According to r²SCAN, Lu6Ta3C8 [P-31m] has a mean atomic volume of 14 Å3/atom.
At the r2SCAN+rVV10 level, a (0 0 1)-oriented surface of molybdomenite (lead selenite) shows a valence band maximum below the vacuum level of 5.8 eV.
At the G0W0 from r2SCAN, before the exciton level, PbGe2O5 [P2_1/c, no. 14] shows a theoretical G0W0 band gap without excitonic effects of 5.43 eV.
At the r2SCAN+U level, K2Ba4Ni5TeO18 [P-3m1, no. 164] shows a mean atomic volume of 14 Å3/atom.
At the r²SCAN level, the (001) surface of RhPd2Au3Be4 [Amm2] (remark: on the RhAu side of (001), next to Au and Rh) shows a r2SCAN energy of H2 fragments coadsorbed on neighboring sites of -0.69 eV.
At the r²SCAN level, Ba6Y6RhPd24Zn8 [R3m, no. 160] shows a theoretical E_gap of 0.0 eV.
According to HSEsol, Cu3GaP2 [I-42d, no. 122] has a magnetic moment of 0.0 μ_B/atom.
At the r²SCAN level, Ti2SnO6 [P-31m, no. 162] shows a theoretical smallest direct band-gap energy Eg,dir of 2.86 eV.
At the r2SCAN+rVV10 level, ZnGaOF3 [Pmn21] shows a formation energy of -2.6 eV atom⁻¹.
According to GGA-PBEsol, a (1 0 0)-oriented surface of Al3GeP2 [I-4m2, no. 119] has a γ_surf of 0.9 J m⁻².
At the r²SCAN level, Mn2BiTe [Pmma] shows a mean atomic volume of 24 Å3/atom.
At the r²SCAN level, a (0 1 0)-oriented surface of barium pyrovanadate [P-1, no. 2] shows an electron affinity at the semilocal level of 3.12 eV and a semi-local DFT ionization potential (IP) of 7.13 eV.
At the r²SCAN level, Sm2MgSi2 [P4/mbm, no. 127] shows a crystallographic density Dx of 5.50 g cm⁻³, an energy relative to competing phases of -74 meV atom⁻¹ and a D(EF) of 0.34 per eV per atom.
According to r2SCAN+rVV10, Bi8Mo7Se14S12 [P3, no. 143] has a mean atomic volume of 25 Å3/atom.
At the r²SCAN level, a (2 1 1)-oriented surface of BeInAlSiP4 [I-4, no. 82] shows a γ_surf of 1.1 J m⁻².
At the GGA-PBEsol level, rock-salt hafnium carbide shows a mean atomic volume of 12 Å3/atom.
At the r²SCAN level, Sr3Ru3O13 [P-1, no. 2] (remark: the magnetic order is undecided) shows a largest atomic magnetic moment of 0.79 μB, a μ_0M_s of 0.06 T, an absolute spin polarisation at the Fermi level of 0.00 % and an energy of the lowest non-ferromagnetic order relative to the ferromagnetic state of -4 meV per magnetic atom.
At the HSE level, beryllium aluminate [Fd-3m, no. 227] shows a theoretical smallest direct band-gap energy Eg,dir of 8.65 eV. Experimentally, BeAl2O4 (Pnma) has a band gap of 9.0 eV (single crystal, 300 K, estimate from VUV reflection and luminescence excitation spectra).
At the a hybrid's calculation of manganese's light (HSE06 ΔSCF on r2SCAN+U's structure, scaled to measurement) level, Ca2Pb2Mg2WTeO12 [P1] shows a luminescence energy of divalent manganese of 1.99 eV.
According to GGA-PBEsol, a (1 0 -2)-oriented surface of Ti5Ga2 [P2_1/m, no. 11] has a work function Φ of 3.9 eV.
At the r²SCAN level, Mg11Ga18S36 [P1, no. 1] shows an EST (hole) of 1.03 eV and a hole polaron level above the VBM of 2.09 eV.
At the DD-r2SCANH with spin-orbit coupling level, zinkosite (zinc sulphate) shows a DD-r²SCANH Eg(min. direct) − Eg(fundamental) of 0.09 eV.
According to r2SCAN+rVV10, Cd6Te5S [P31m, no. 157] has a K0 of 45 GPa.
According to r²SCAN, Sr3LaAl2Ta2O12 [Pn-3m, no. 224] has a crystallographic density Dx of 7.06 g cm⁻³, an energy relative to competing phases of 62 meV atom⁻¹, a cohesive energy per atom of 6.66 eV atom⁻¹ and a D(EF) of 0.20 per eV per atom.